In the lab, NbC (Fm-3m) shows a mean surface energy of 2.35 J/m². The (10-10) surface of NbC in P63/mmc (10.8 Å film) was studied in GGA-PBE, where its surface energy per unit area equals 2.50 J/m2.

When Hf2InC (P63/mmc) is measured, a = 3.309, c = 14.723 Å (powder). Hf2InC MAX phase in P63/mmc was studied in r²SCAN, where its lattice parameter along the a axis equals 3.309 Å and its c-axis length equals 14.78 Å.

Within revPBE, the (100) surface plane of YAP (YAlO3) (10.7 Å thick) is found to have a VBM depth below vacuum of 6.13 eV.

SnSi2Ge3 in No. 156 was studied in B3LYP, where its computed maximum gap around the Fermi energy equals 0.339 eV and its computed energy of the lowest unoccupied state relative to the highest occupied state equals 0.339 eV.